Relaxed structures from a DFT study of Sb on Si's site in ZrSiO4 (I41/amd)

They can include metastable forms and reference structures, such as a clean host or a free molecule. Learned potentials proposed many of the starting structures, and made any amorphous part.

A periodic cell (O64SbSi15Zr16, charge -4, atomic moments summing to 0.8 μB), relaxed in r2SCAN with forces of up to 0.25 eV/Å left:
96
Lattice="6.6226 -6.6226 5.988 6.6226 6.6226 5.988 -6.6226 -6.6226 5.988" pbc="T T T"
O -1.271 -1.716 2.686
O 1.172 -1.608 2.678
Si -0.052 -1.695 3.756
Zr 3.307 1.776 3.771
O 3.275 -2.864 4.181
O 3.321 -0.432 4.188
O -0.009 -2.955 4.784
O -0.096 -0.526 4.872
Zr -0.045 -5.089 5.218
Si 3.298 -1.641 5.253
O -4.529 -5.025 5.624
O 4.453 -4.916 5.64
O -2.135 -4.995 5.658
O 2.039 -4.967 5.671
O 2.062 1.622 5.672
O 4.52 1.665 5.724
O 2.081 -1.665 6.315
O 4.514 -1.669 6.324
Si 3.266 -4.969 6.743
Zr -0.009 -1.664 6.721
Si 3.263 1.621 6.745
Zr 6.567 4.963 6.686
Si -3.37 -4.976 6.785
Zr 6.625 -1.755 6.753
O 6.398 -6.313 6.961
O 6.624 -3.757 7.048
O -0.027 -6.208 7.144
O 6.55 0.415 7.14
O -0.039 -3.779 7.15
O 6.585 2.855 7.19
O -3.18 -3.67 7.749
O -3.111 -6.207 7.818
O 3.266 -6.223 7.764
O 3.241 -3.749 7.802
O 3.29 0.395 7.815
O 3.265 2.838 7.829
Zr 3.276 -8.298 8.223
Si -0.018 -4.989 8.23
Si 6.585 1.608 8.223
Zr -3.337 -8.223 8.273
Zr 3.365 -1.705 8.262
Sb 7.43 -5.214 8.439
O -1.209 -1.668 8.612
O 7.852 -1.483 8.582
O -1.242 -8.294 8.678
O 1.217 -8.265 8.669
O 5.456 -1.831 8.668
O 1.243 -1.729 8.652
O -1.211 -5.015 9.325
O 1.198 -4.991 9.293
O 5.375 1.581 9.31
O 7.809 1.627 9.292
O 5.227 -4.827 9.396
Si -0.008 -8.293 9.726
O 7.626 -3.544 9.74
Si 0 -1.705 9.687
Zr 3.272 1.626 9.746
Zr 9.896 1.68 9.741
Zr 3.355 -4.984 9.769
Si 6.726 -1.999 9.757
O 3.29 -7.096 10.131
O 10.086 -2.768 10.122
O 3.336 -0.465 10.148
O 3.302 -9.527 10.16
O 3.241 -2.879 10.214
O 9.914 -0.374 10.203
O -0.011 -9.531 10.749
O -0.023 -0.471 10.71
O -0.015 -7.084 10.798
O -0.039 -2.909 10.781
O 6.736 -0.573 10.764
Zr 6.529 -4.887 11.104
O 6.008 -2.784 11.075
Si 3.309 -8.295 11.214
Zr -0.033 -5.01 11.227
Si 9.909 -1.62 11.231
Zr -0.063 -11.619 11.273
Si 3.273 -1.649 11.259
O 2.018 -4.979 11.704
O 4.46 -5.044 11.733
O 2.087 -8.287 12.265
O 4.515 -8.257 12.286
O 8.669 -1.739 12.266
O 11.095 -1.676 12.324
O 2.025 -1.612 12.295
O 4.407 -1.55 12.409
Zr 6.528 -1.691 12.723
Si 3.243 -4.96 12.759
O 6.611 -6.231 13.19
O 6.651 -3.734 13.242
O 3.262 -6.167 13.839
O 3.246 -3.72 13.808
Zr 3.289 -8.251 14.205
Si 6.605 -5.001 14.23
O 5.36 -4.978 15.287
O 7.822 -5.02 15.311

A periodic cell (O64SbSi15Zr16, charge -2, atomic moments summing to 0.7 μB), relaxed in r2SCAN with forces of up to 0.45 eV/Å left:
96
Lattice="6.6226 -6.6226 5.988 6.6226 6.6226 5.988 -6.6226 -6.6226 5.988" pbc="T T T"
O -1.271 -1.717 2.687
O 1.164 -1.6 2.669
Si -0.052 -1.692 3.76
Zr 3.274 1.714 3.77
O 3.273 -2.86 4.167
O 3.287 -0.421 4.185
O -0.002 -2.943 4.797
O -0.06 -0.497 4.853
Zr -0.007 -5.083 5.213
Si 3.295 -1.647 5.25
O 4.473 -4.932 5.631
O 2.091 1.624 5.646
O -4.531 -5.04 5.68
O -2.097 -4.994 5.66
O 2.061 -4.972 5.673
O 4.511 1.668 5.667
O 2.087 -1.678 6.324
O 4.521 -1.663 6.313
Si -3.307 -4.976 6.745
Si 3.292 -4.98 6.738
Zr -0.006 -1.665 6.721
Si 3.289 1.623 6.737
Zr 6.565 4.946 6.694
Zr 6.626 -1.702 6.757
O 6.409 -6.287 7.004
O 6.629 -3.755 7.049
O 6.552 0.431 7.135
O -0.033 -6.194 7.152
O -0.025 -3.766 7.154
O 6.594 2.854 7.181
O 3.285 -6.219 7.78
O 3.296 -3.775 7.824
O -3.309 -3.723 7.783
O 3.312 0.4 7.805
O 3.281 2.832 7.823
O -3.267 -6.161 7.859
Zr 3.273 -8.309 8.221
Si -0.022 -4.973 8.233
Si 6.595 1.617 8.229
Zr -3.359 -8.251 8.254
Zr 3.362 -1.698 8.256
Sb 7.158 -5.098 8.441
O -1.215 -1.666 8.614
O 7.847 -1.484 8.588
O -1.256 -8.276 8.682
O 1.206 -8.26 8.664
O 5.452 -1.829 8.66
O 1.239 -1.715 8.658
O -1.249 -4.98 9.31
O 1.202 -4.997 9.298
O 5.384 1.591 9.313
O 7.826 1.63 9.291
O 5.377 -4.998 9.368
Si -0.016 -8.287 9.729
Zr 3.361 -4.992 9.739
Si -0.006 -1.694 9.694
Zr 3.286 1.622 9.737
Zr 9.912 1.662 9.734
O 7.597 -3.534 9.763
Si 6.708 -1.981 9.769
O 3.289 -7.088 10.131
O 10.075 -2.837 10.128
O 3.327 -0.469 10.142
O 3.288 -9.533 10.162
O 3.279 -2.897 10.207
O 9.917 -0.416 10.183
O -0.033 -0.467 10.738
O -0.008 -9.524 10.761
O -0.025 -7.072 10.799
O -0.041 -2.907 10.78
O 6.739 -0.569 10.773
O 5.976 -2.78 11.089
Zr -0.052 -11.616 11.246
Si 3.302 -8.295 11.212
Zr -0.019 -4.997 11.22
Zr 6.549 -4.862 11.245
Si 9.912 -1.658 11.224
Si 3.278 -1.655 11.254
O 2.037 -4.983 11.672
O 4.461 -5.036 11.686
O 2.083 -8.275 12.271
O 4.512 -8.288 12.287
O 2.02 -1.652 12.284
O 8.669 -1.75 12.265
O 11.102 -1.684 12.319
O 4.397 -1.484 12.418
Si 3.252 -4.966 12.74
Zr 6.523 -1.663 12.728
O 6.622 -6.203 13.174
O 6.671 -3.736 13.241
O 3.284 -6.17 13.822
O 3.266 -3.728 13.792
Zr 3.281 -8.249 14.205
Si 6.623 -4.996 14.246
O 5.377 -4.975 15.29
O 7.835 -5.024 15.325

A periodic cell (O64SbSi15Zr16, charge -4, atomic moments summing to 0.6 μB), relaxed in r2SCAN with forces of up to 0.27 eV/Å left:
96
Lattice="6.6226 -6.6226 5.988 6.6226 6.6226 5.988 -6.6226 -6.6226 5.988" pbc="T T T"
O -1.205 -1.644 2.633
O 1.248 -1.64 2.654
Zr 3.376 1.599 3.629
Si 0.008 -1.67 3.706
O 3.429 -0.538 4.032
O 3.345 -2.923 4.147
O 0.002 -2.909 4.752
O -0.064 -0.491 4.81
Zr 0.007 -5.003 5.202
Si 3.325 -1.669 5.177
O 2.143 1.263 5.219
O -4.492 -4.967 5.618
O -2.074 -4.979 5.572
O 2.098 -4.986 5.628
O 4.519 -4.979 5.632
O 4.412 1.732 5.684
O 2.08 -1.651 6.219
O 4.514 -1.625 6.283
Si -3.276 -4.97 6.694
Si 3.311 -4.967 6.713
Zr 6.613 -1.719 6.698
Zr -0.013 -1.618 6.698
Si 2.96 1.729 6.655
Zr 6.632 5.012 6.688
O 6.621 -6.234 7.037
O 0.016 -6.211 7.12
O -0.01 -3.758 7.116
O 6.642 -3.714 7.059
O 6.583 0.419 7.145
O 6.612 2.882 7.165
O -3.065 -6.245 7.684
O -3.065 -3.691 7.682
O 3.268 -3.707 7.725
O 3.155 0.462 7.74
O 3.302 -6.202 7.758
O 3.511 2.89 7.809
Zr -3.254 -8.304 8.173
Zr 3.338 -8.309 8.196
Si 0.025 -4.985 8.19
Zr 3.298 -1.628 8.176
Si 6.621 1.641 8.207
Sb 7.413 -5 8.505
O 1.224 -8.351 8.633
O -1.205 -8.141 8.64
O -1.226 -1.686 8.636
O 1.214 -1.681 8.599
O 7.839 -1.685 8.628
O 5.389 -1.669 8.651
O -1.176 -4.982 9.296
O 1.222 -4.963 9.259
O 5.242 -4.871 9.342
O 5.417 1.599 9.286
O 7.849 1.624 9.272
Si 0.001 -8.246 9.701
Zr 3.36 -4.971 9.716
Si 0.007 -1.676 9.683
Si 6.622 -1.678 9.707
Zr 10.006 1.635 9.693
Zr 3.305 1.669 9.659
O 3.34 -9.505 10.142
O 3.262 -7.093 10.104
O 9.914 -2.87 10.103
O 3.26 -2.848 10.112
O 3.299 -0.425 10.089
O 9.942 -0.447 10.122
O 0.032 -0.46 10.737
O -0.062 -9.471 10.751
O 0.035 -7.045 10.784
O 0.004 -2.885 10.764
O 6.66 -2.874 10.807
O 6.641 -0.457 10.765
Zr -0.008 -11.598 11.208
Si 3.31 -8.278 11.195
Zr -0.107 -4.961 11.237
Zr 6.556 -4.982 11.231
Si 9.941 -1.667 11.186
Si 3.309 -1.635 11.173
O 4.414 -5.063 11.642
O 1.982 -4.973 11.674
O 11.171 -1.655 12.238
O 4.542 -1.633 12.213
O 2.097 -8.304 12.27
O 4.53 -8.234 12.256
O 2.109 -1.631 12.263
O 8.74 -1.646 12.273
Si 3.221 -4.99 12.71
Zr 6.627 -1.784 12.723
O 7.988 -4.276 12.966
O 6.529 -6.224 13.179
O 5.88 -3.616 13.286
O 3.263 -6.211 13.785
O 3.208 -3.766 13.779
Si 6.714 -4.821 14.083
Zr 3.323 -8.297 14.189
O 5.444 -5.025 15.288
O 7.811 -4.899 15.348

A periodic cell (O168SbSi41Zr42, charge +1), relaxed in r2SCAN:
252
Lattice="-13.2452 0 5.988 -6.6226 -13.2452 0 3.3113 3.3113 14.9701" pbc="T T T"
O -4.536 -8.255 0.312
Si -3.309 -4.966 0.746
O -6.631 -12.901 0.958
O -6.626 -10.275 0.954
O -9.897 -12.802 1.829
O -3.317 -6.186 1.819
O -3.303 -3.746 1.821
Sb -6.628 -11.586 2.244
Zr -3.307 -1.657 2.247
Si -6.62 -4.934 2.251
O -7.836 -8.316 2.661
O -5.412 -8.315 2.661
O -5.395 -1.643 2.674
O -1.209 -1.619 2.664
O -12.06 -11.589 3.318
O -7.839 -4.956 3.32
O -5.4 -4.952 3.317
O -7.938 -11.589 3.535
Si -6.624 -8.287 3.747
Zr -9.932 -4.969 3.742
Zr -3.31 -4.965 3.742
Si -6.616 -1.65 3.745
Zr -10.035 -11.588 3.793
O -9.955 -9.501 4.179
O -9.925 -7.064 4.165
O -3.325 -7.061 4.162
O -9.922 -2.877 4.163
O -3.298 -2.869 4.164
O -3.329 -0.431 4.178
O -13.251 -9.513 4.815
O -6.624 -9.511 4.826
O -13.246 -7.079 4.813
O -6.624 -7.061 4.808
O -6.618 -2.871 4.815
O -6.623 -0.431 4.819
O 0.001 -0.424 4.829
Si -9.938 -8.277 5.246
Zr -13.244 -5.009 5.229
Zr -6.624 -4.961 5.236
Si -9.929 -1.657 5.234
Si -3.31 -1.655 5.245
Zr -13.279 -11.595 5.254
Zr -6.624 -11.59 5.391
O -17.801 -11.59 5.651
O -15.355 -11.59 5.675
O -11.183 -11.588 5.687
O -8.736 -11.586 5.736
O -11.156 -4.973 5.663
O -8.716 -4.967 5.663
O -4.532 -4.961 5.657
O -2.091 -4.961 5.656
O -15.343 -8.293 6.313
O -11.158 -8.273 6.318
O -8.716 -8.283 6.316
O -4.535 -8.285 6.311
O -11.153 -1.676 6.302
O -4.531 -1.66 6.316
O -8.716 -1.644 6.314
O -2.088 -1.647 6.315
Si -16.582 -11.59 6.734
Zr -13.248 -8.292 6.739
Zr -6.628 -8.262 6.743
Si -9.935 -4.967 6.736
Si -3.311 -4.961 6.728
Zr -13.239 -1.757 6.691
Zr -6.621 -1.66 6.739
Si -9.967 -11.585 6.773
O -13.246 -10.377 7.167
O -6.624 -10.368 7.206
O -13.248 -6.211 7.16
O -6.627 -6.184 7.153
O -13.243 -3.783 7.165
O -6.63 -3.748 7.155
O -6.623 0.433 7.167
O 0.001 0.435 7.206
O -16.607 -10.376 7.817
O -9.964 -10.363 7.837
O -9.934 -6.184 7.81
O -3.312 -6.182 7.795
O -9.941 -3.745 7.807
O -3.311 -3.743 7.802
O -9.98 0.443 7.818
O -3.342 0.437 7.835
Si -13.222 -11.595 8.237
Zr -16.558 -8.275 8.231
Zr -9.94 -8.272 8.242
Zr -3.311 -8.275 8.218
Si -13.245 -5.002 8.24
Si -6.628 -4.965 8.229
Zr -9.93 -1.658 8.234
Zr -3.312 -1.65 8.239
Si 0.005 1.656 8.281
O -14.471 -8.291 8.66
O -12.032 -8.283 8.661
O -7.845 -8.273 8.657
O -5.407 -8.273 8.655
O -7.844 -1.652 8.659
O -5.406 -1.657 8.657
O -1.216 -1.658 8.657
O -12.031 -1.618 8.65
O -14.442 -11.592 9.307
O -12.015 -11.59 9.318
O -14.466 -4.982 9.305
O -12.026 -4.982 9.307
O -7.846 -4.965 9.301
O -5.407 -4.967 9.294
O -1.221 1.655 9.331
O 1.234 1.657 9.323
O -18.561 -11.593 9.521
Zr -9.931 -11.583 9.749
Si -13.251 -8.286 9.733
Si -6.626 -8.277 9.729
Zr -9.934 -4.964 9.731
Zr -3.311 -4.951 9.708
Si -6.624 -1.652 9.731
Si 0.003 -1.656 9.731
Si -13.242 -1.647 9.738
Zr -16.462 -11.591 9.781
O -3.315 -7.047 10.126
O -3.311 -2.862 10.145
O -16.541 -9.502 10.163
O -9.932 -9.491 10.166
O -9.938 -7.053 10.157
O -9.944 -2.87 10.152
O -9.912 -0.433 10.165
O -3.306 -0.427 10.16
O -13.247 -9.503 10.808
O -6.627 -9.496 10.803
O -13.251 -7.064 10.802
O -6.629 -7.057 10.801
O -13.243 -2.874 10.796
O -6.626 -2.872 10.802
O -6.621 -0.432 10.804
O 0.004 -0.436 10.804
Si -16.558 -8.276 11.227
Si -9.938 -8.27 11.231
Si -3.319 -8.274 11.175
Zr -13.244 -4.974 11.225
Zr -6.625 -4.962 11.219
Si -9.931 -1.657 11.233
Si -3.308 -1.648 11.225
Zr -6.589 1.654 11.242
Zr 0.009 1.653 11.24
O -8.715 -4.964 11.647
O -4.534 -4.929 11.621
O -2.089 -4.93 11.621
O -17.755 -11.595 11.722
O -15.307 -11.594 11.669
O -11.154 -4.964 11.651
O -4.516 1.664 11.662
O -2.081 1.666 11.663
O -15.339 -8.271 12.299
O -11.155 -8.271 12.304
O -8.717 -8.269 12.304
O -4.538 -8.274 12.253
O -8.711 -1.663 12.305
O -11.152 -1.649 12.303
O -4.528 -1.645 12.298
O -2.089 -1.648 12.298
Zr -13.246 -8.278 12.725
Zr -6.642 -8.275 12.716
Si -9.933 -4.966 12.721
Si -3.312 -4.93 12.685
Zr -13.242 -1.672 12.732
Zr -6.62 -1.658 12.724
Zr 0.003 -1.658 12.721
Si -3.296 1.672 12.733
Si -9.898 1.651 12.755
O -13.242 -6.186 13.142
O -6.616 -6.187 13.144
O -13.241 -3.749 13.143
O -6.626 -3.747 13.142
O 0 0.435 13.149
O -13.228 -10.371 13.153
O -6.607 -10.368 13.15
O -6.604 0.435 13.152
O -3.313 -6.164 13.721
O -16.518 -10.371 13.813
O -9.924 -10.356 13.803
O -9.93 -6.185 13.795
O -9.931 -3.75 13.796
O -3.31 -3.717 13.775
O -9.894 0.429 13.82
O -3.301 0.451 13.8
Zr -3.32 -8.277 14.068
Zr -9.941 -8.269 14.223
Si -13.241 -4.969 14.216
Si -6.623 -4.965 14.214
Zr -9.926 -1.665 14.226
Zr -3.308 -1.619 14.21
Si -6.604 1.655 14.225
Si 0.007 1.655 14.22
O -14.466 -8.276 14.641
O -12.027 -8.275 14.646
O -5.393 -8.277 14.634
O -12.022 -1.661 14.646
O -7.833 -1.665 14.646
O -5.393 -1.656 14.646
O -1.218 -1.65 14.645
O -7.842 -8.276 14.653
O -14.462 -4.966 15.282
O -12.023 -4.967 15.289
O -7.837 -4.978 15.295
O -5.399 -4.946 15.282
O 1.23 1.633 15.287
O -7.822 1.652 15.296
O -5.387 1.656 15.298
O -1.208 1.669 15.298
Si -13.249 -8.278 15.715
Si -6.616 -8.278 15.713
Zr -9.933 -4.968 15.713
Zr -3.313 -4.865 15.666
Si -6.614 -1.66 15.718
Zr -9.913 1.64 15.719
Zr -3.302 1.67 15.724
O -16.559 -9.505 16.124
O -9.946 -9.492 16.146
O -9.948 -7.056 16.144
O -9.929 -2.888 16.141
O -3.309 -2.841 16.145
O -9.929 -0.454 16.143
O -3.306 -0.412 16.144
O -13.247 -9.497 16.788
O -13.25 -7.059 16.788
O -6.586 -7.066 16.8
O -13.242 -2.875 16.79
O -6.61 -2.88 16.791
O -6.615 -0.442 16.792
Si -9.966 -8.274 17.212
Zr -13.244 -4.964 17.206
Zr -6.625 -4.965 17.215
Si -9.93 -1.671 17.215
Zr -6.608 1.651 17.21
O -11.153 -4.976 17.637
O -8.712 -4.981 17.64
O -11.145 1.617 17.624
O -8.702 1.617 17.619
O -4.522 1.663 17.643
O -15.344 -8.274 18.239
O -11.175 -8.277 18.292
O -11.149 -1.673 18.288
O -8.71 -1.677 18.287
Zr -13.249 -8.278 18.701
Si -9.935 -4.985 18.708
Si -9.923 1.618 18.685
O -13.258 -6.189 19.133
O -13.237 -3.747 19.131
O -6.629 2.877 19.134
O -9.926 2.854 19.715
O -9.924 0.403 19.77
Si -13.246 -4.966 20.202
O -12.021 -1.661 20.634

A periodic cell (O168SbSi41Zr42, charge -1), relaxed in r2SCAN:
252
Lattice="-13.2452 0 5.988 -6.6226 -13.2452 0 3.3113 3.3113 14.9701" pbc="T T T"
O -4.54 -8.278 0.335
O -7.196 -12.951 0.747
Si -3.317 -4.974 0.75
O -6.615 -10.419 1.063
O -9.899 -12.813 1.779
O -3.316 -6.193 1.823
O -3.331 -3.758 1.828
Sb -6.246 -11.966 2.246
Si -6.626 -4.986 2.241
Zr -3.296 -1.653 2.23
O -7.848 -8.288 2.663
O -5.405 -8.311 2.713
O -5.391 -1.655 2.667
O -1.224 -1.637 2.666
O -12.013 -11.596 3.318
O -7.847 -4.965 3.316
O -5.409 -4.96 3.318
O -7.796 -11.595 3.427
Zr -9.858 -11.588 3.747
O -5.263 -11.01 3.742
Zr -9.935 -4.97 3.742
Zr -3.323 -4.954 3.739
Si -6.608 -1.653 3.741
Si -6.648 -8.274 3.759
O -9.931 -9.491 4.18
O -9.938 -7.057 4.17
O -3.327 -7.03 4.182
O -9.933 -2.881 4.17
O -3.309 -2.867 4.166
O -3.312 -0.429 4.157
O -13.254 -9.507 4.817
O -13.253 -7.073 4.815
O -6.621 -7.02 4.801
O -6.615 -2.868 4.816
O -6.619 -0.435 4.815
O 0.067 -0.411 4.801
O -6.784 -9.402 4.922
Zr -13.235 -11.59 5.235
Si -9.945 -8.271 5.249
Zr -13.252 -4.997 5.245
Zr -6.627 -4.953 5.234
Si -9.931 -1.652 5.232
Si -3.309 -1.643 5.232
Zr -6.593 -11.506 5.309
O -17.793 -11.655 5.678
O -15.344 -11.589 5.672
O -11.156 -11.587 5.672
O -8.716 -11.571 5.702
O -11.159 -4.971 5.664
O -8.719 -4.962 5.666
O -2.095 -4.954 5.666
O -4.538 -4.947 5.666
O -15.345 -8.282 6.313
O -11.172 -8.277 6.314
O -4.531 -8.294 6.307
O -8.748 -8.228 6.347
O -11.155 -1.625 6.298
O -8.715 -1.646 6.309
O -4.527 -1.644 6.31
O -2.088 -1.635 6.303
Zr -13.279 -1.678 6.627
Si -9.944 -11.578 6.749
Zr -13.258 -8.286 6.74
Si -9.94 -4.958 6.737
Si -3.317 -4.955 6.735
Zr -6.624 -1.643 6.737
Si -16.562 -11.592 6.751
Zr -6.644 -8.244 6.751
O -13.271 -3.774 7.14
O -13.24 -10.367 7.164
O -6.616 -10.348 7.207
O -13.248 -6.201 7.167
O -6.628 -6.165 7.16
O -6.63 -3.728 7.164
O -6.622 0.441 7.169
O -0.014 0.434 7.19
O -16.571 -10.362 7.813
O -9.941 -10.359 7.824
O -9.949 -6.17 7.819
O -3.326 -6.175 7.807
O -9.937 -3.735 7.804
O -3.314 -3.736 7.807
O -3.316 0.446 7.823
O -9.898 0.451 7.852
Si -13.238 -11.582 8.24
Zr -16.565 -8.285 8.25
Zr -9.947 -8.266 8.239
Zr -3.312 -8.277 8.236
Si -13.258 -4.97 8.229
Si -6.632 -4.947 8.233
Zr -9.94 -1.641 8.234
Zr -3.31 -1.643 8.231
Si 0.008 1.656 8.251
O -12.035 -1.687 8.614
O -14.462 -8.26 8.651
O -12.03 -8.274 8.667
O -7.85 -8.264 8.666
O -5.401 -8.267 8.665
O -1.222 -1.66 8.654
O -7.845 -1.647 8.662
O -5.403 -1.647 8.657
O -14.437 -11.563 9.328
O -12.009 -11.582 9.305
O -14.473 -4.965 9.306
O -12.037 -4.956 9.303
O -7.853 -4.952 9.303
O -5.411 -4.954 9.302
O 1.237 1.646 9.306
O -1.211 1.658 9.322
Zr -9.926 -11.582 9.735
Si -13.253 -8.266 9.734
Si -6.625 -8.276 9.731
Zr -9.947 -4.952 9.729
Zr -3.318 -4.958 9.724
Si -0.003 -1.664 9.726
Si -13.238 -1.639 9.714
Si -6.623 -1.645 9.73
Zr -16.534 -11.546 9.84
O -3.314 -7.058 10.139
O -3.316 -2.867 10.147
O -16.405 -9.452 10.187
O -9.939 -9.49 10.161
O -9.945 -7.047 10.161
O -9.944 -2.864 10.156
O -9.964 -0.425 10.17
O -3.307 -0.431 10.16
O -13.245 -9.481 10.813
O -6.628 -9.501 10.796
O -6.634 -7.051 10.796
O -13.254 -7.045 10.804
O -13.247 -2.856 10.796
O -6.625 -2.865 10.802
O -6.615 -0.427 10.803
O -0.003 -0.444 10.794
Zr -13.219 -11.578 11.223
Si -9.946 -8.27 11.229
Si -3.306 -8.28 11.208
Si -16.535 -8.243 11.247
Zr -6.635 -4.955 11.224
Zr -13.255 -4.95 11.224
Si -3.313 -1.655 11.227
Si -9.939 -1.649 11.235
Zr 0.009 1.65 11.224
O -8.729 -4.956 11.643
O -4.541 -4.95 11.635
O -2.101 -4.957 11.635
O -15.295 -11.588 11.691
O -11.164 -4.961 11.652
O -4.517 1.656 11.651
O -2.085 1.664 11.655
O -17.741 -11.689 11.81
O -11.164 -8.271 12.301
O -8.729 -8.278 12.302
O -4.547 -8.284 12.255
O -15.332 -8.225 12.337
O -11.143 -1.662 12.324
O -8.71 -1.651 12.298
O -4.533 -1.659 12.297
O -2.093 -1.668 12.297
Zr -13.245 -8.264 12.734
Zr -6.651 -8.262 12.712
Si -9.943 -4.972 12.722
Si -3.321 -4.958 12.71
Zr -0.007 -1.669 12.719
Zr -13.238 -1.636 12.714
Zr -6.62 -1.649 12.724
Si -3.301 1.649 12.729
Si -9.868 1.63 12.791
O -13.244 -6.174 13.148
O -6.672 -6.158 13.115
O -13.248 -3.735 13.145
O -6.627 -3.735 13.149
O -6.598 0.44 13.148
O -0.04 0.422 13.114
O -13.218 -10.36 13.15
O -6.595 -10.377 13.155
O -16.498 -10.374 13.83
O -9.938 -10.374 13.797
O -9.943 -6.193 13.793
O -3.329 -6.187 13.756
O -9.932 -3.759 13.799
O -3.314 -3.751 13.792
O -3.304 0.426 13.794
O -9.832 0.415 13.861
Zr -9.944 -8.287 14.229
Zr -3.387 -8.31 14.15
Si -13.247 -4.954 14.219
Si -6.634 -4.962 14.215
Zr -9.928 -1.677 14.237
Zr -3.311 -1.678 14.229
Si -0.021 1.626 14.202
Si -6.596 1.662 14.216
O -5.496 -8.122 14.541
O -12.03 -8.271 14.65
O -12.024 -1.662 14.648
O -7.836 -1.669 14.649
O -5.401 -1.659 14.645
O -1.221 -1.66 14.643
O -14.465 -8.27 14.658
O -7.879 -8.287 14.662
O -14.469 -4.963 15.288
O -12.03 -4.963 15.293
O -7.849 -4.974 15.293
O -5.414 -4.976 15.284
O 1.185 1.498 15.264
O -7.809 1.665 15.289
O -5.381 1.652 15.293
O -1.234 1.664 15.279
Si -13.244 -8.277 15.727
Si -6.625 -8.26 15.703
Zr -9.938 -4.985 15.719
Zr -3.317 -5.048 15.716
Si -6.617 -1.667 15.719
Zr -9.906 1.631 15.719
Zr -3.302 1.645 15.723
O -16.546 -9.51 16.142
O -9.946 -9.507 16.149
O -9.942 -7.067 16.148
O -9.935 -2.902 16.146
O -3.31 -2.896 16.146
O -9.941 -0.472 16.149
O -3.311 -0.449 16.141
O -13.239 -9.501 16.79
O -13.24 -7.057 16.797
O -6.616 -7.06 16.8
O -13.25 -2.883 16.788
O -6.62 -2.885 16.791
O -6.612 -0.447 16.79
Si -9.925 -8.288 17.225
Zr -13.253 -4.973 17.218
Zr -6.622 -4.976 17.218
Si -9.938 -1.686 17.222
Zr -6.598 1.647 17.201
O -11.161 -4.979 17.643
O -8.719 -4.979 17.643
O -11.142 1.596 17.607
O -8.688 1.553 17.576
O -4.517 1.644 17.641
O -15.329 -8.262 18.258
O -11.151 -8.283 18.295
O -11.161 -1.686 18.289
O -8.715 -1.684 18.288
Si -9.901 1.587 18.646
Zr -13.251 -8.287 18.726
Si -9.939 -4.981 18.712
O -13.265 -6.195 19.147
O -13.258 -3.759 19.137
O -6.61 2.863 19.113
O -9.827 2.838 19.626
O -9.929 0.392 19.746
Si -13.259 -4.974 20.218
O -12.036 -1.67 20.63
